DFT results

B20 MnSi [P213]
functional: r2SCAN
mean atomic volume: 11.8 Å³ per atom
observed: volume 11.82 Å³/atom (diffraction)